Calculations on Mg4HgSe5 (R3m) with r2SCAN+rVV10 yield a total magnetic moment per atom of 0.00 μ_B/atom.

Calculations on hexagonal La2Pd6P3(10-10) (P-62m) with PBEsol yield a surface energy of 1.20 J/m^2.

With r2SCAN+U, we obtain for a neutral V_Te center in monoclinic Fe2Te4O11 (P21/c) a net magnetic moment of the vacancy supercell relative to the pristine supercell of 2 μ_B.

With DD-r2SCANH with spin-orbit coupling, we obtain for GeAs (C2/m) a DD-r²SCANH E_g(min. direct) − E_g(fundamental) of 0.02 eV.

Calculations on rhombohedral PdZrF6(01-12) (R-3) with HSE06, as a correction to r2SCAN+rVV10 yield an E_vac − E_VBM (HSE06) of 9.44 eV and a hybrid-functional (HSE06) electron affinity at the most stable facet of 5.10 eV.

With r2SCAN+rVV10, we obtain for Zr2Nb2Pt (I4/mmm) a bulk modulus of 161 GPa.

With r²SCAN, we obtain for orthorhombic LaAuO3 (Pbcm) a total magnetic moment per atom of 0.00 μ_B/atom.

Calculations on ScSbTe3 (R3m) with r2SCANh yield a calculated bandgap energy of 1.20 eV.

Calculations on SiO2 (Cm) with r2SCAN+rVV10 yield a total magnetic moment per atom of 0.00 μ_B/atom.

Calculations on Ca2Ni3O8 (C2/m) with r²SCAN yield a self-trapped hole level depth of 0.19 eV and a stabilisation energy of the self-trapped hole relative to the delocalised hole of 0.05 eV.

Calculations on orthorhombic PrCuGe2 (Cmcm) with r²SCAN yield a formation enthalpy of -0.64 eV per atom.

With r²SCAN, we obtain for orthorhombic TaWB(311) (Fmmm) a surface energy of 3.34 J/m^2.

Calculations on monoclinic Co3Ir2 (C2/m) with r²SCAN yield a max. atomic moment of 2.09 μ_B, a saturation magnetic polarisation J_s of 1.31 T, a magnitude of the spin polarization at the Fermi level of 49 % and an E(lowest non-FM order) − E(FM) of 27 meV per magnetic atom.

Calculations on monoclinic Sr2PtZn3 (Cm) with r²SCAN yield a formation enthalpy of -0.49 eV per atom.

Calculations on orthorhombic YZr3N (Pmn21) with r²SCAN yield a total magnetic moment per atom of 0.00 μ_B/atom.

Calculations on Ba2BiIrO6 (R-3) with r²SCAN yield a density of 8.39 g/cc, a formation energy with respect to competing phases of 20 meV per atom and a cohesive energy of 4.96 eV per atom.

Calculations on 1T-germanium(IV) sulfide (P-3m1) (no spin) with r2SCAN+rVV10 yield a formation enthalpy of -0.29 eV per atom. In experiments on GeS2 (phase not stated), the formation enthalpy is -125.4 kJ/mol (298 K).

Calculations on monoclinic Bi24PtSb7Se48 (Cm) with r2SCAN+rVV10 (remark: the magnetic order is undecided) yield a total magnetic moment per atom of 0.01 μ_B/atom.

Calculations on HfZr2C2 (C2/m) with r²SCAN yield a mean atomic volume of 15.5 Å³ per atom.

With HSE06, we obtain for zinc blende yttrium mononitride a calculated E_g^dir of 3.26 eV and a calculated fundamental gap including spin–orbit effects of 3.01 eV. As measured, YN (Fm-3m) has a smallest direct gap of 1.45 eV (powder, optical absorption edge) and a band gap of 1.5 eV.

With r2SCAN+rVV10, we obtain for orthorhombic NaCuAu (Imma) a formation enthalpy of -0.17 eV per atom.

With PBEsol against the same mixture relaxed again, we obtain for tetragonal Zr4CoCu (P4/mcc) (compare: mixture) a PBEsol energy relative to the mixture of competing phases of -51 meV per atom.

Calculations on orthorhombic CuC6O2NH4 (Fdd2) with r2SCAN+rVV10 yield a formation enthalpy of -0.24 eV per atom.

Calculations on the (112) surface of Ho2Ni2Al (Immm) with RPBE (remark: on (112), next to Al, Ho and Ni) yield a RPBE activation energy for N2* dissociation of 0.79 eV, a RPBE transition-state energy for N2 dissociation of 0.173 eV and a RPBE energy of N2 fragments coadsorbed on neighboring sites of -1.64 eV.

With HSE06, we obtain for ScGaO3 (P63cm) a mean atomic volume of 10.9 Å³ per atom.

With the study of doping limits (r2SCAN, against HSE06's band edges), we obtain for Be2Si2SbP3 (C2) an n-type doping limit below the conduction band minimum of 0.14 eV and a p-type pinning energy relative to the VBM of -0.10 eV.

With r²SCAN, we obtain for WMn2Ni9 (P4/mmm) a formation enthalpy of -0.14 eV per atom.

With r²SCAN, we obtain for the (121) surface of SmLuO3 (Pnma) a surface energy of 1.32 J/m^2.

With r2SCAN+rVV10, we obtain for FeRhSb6 (C2/m) a formation energy of the most stable exchange antisite pair of 0.02 eV.

With r2SCAN with independent particles and HSE06's gap, we obtain for tetragonal GeSe2 (germanium diselenide) (P42/nmc) (gap: HSE06, wavelength: 589, thickness: 500) a variation of the optical absorption onset with polarisation of 0.49 eV, an abs. coeff. (589 nm) of 4.38 per μm, a theoretical maximum solar cell efficiency for a film 500 nm thick of 26.2 % and an electronic contribution to the relative permittivity at the independent-particle level of 7.85.

Calculations on monoclinic Ca2Ge3O8 (C2/m) with r²SCAN yield an elongation of the equilibrium morphology of 1.31, a flatness of the Wulff polyhedron of 1.02, a fraction of the Wulff shape covered by the predominant {hkl} family of 37 %, a weighted surface energy γ̄ (Wulff shape) of 0.95 J/m^2, an energy of formation of a 5 nm nanocrystal of -2.274 eV per atom and a Wadell sphericity of the Wulff polyhedron of 0.92.

Calculations on rhombohedral Mg5SeS4 (R-3m) (ion: Sb3+) with r2SCAN with spin-orbit coupling, ΔSCF scaled to measurement yield a Sb³⁺ A-band absorption energy of 2.93 eV and a Sb³⁺ emission band position of 2.26 eV.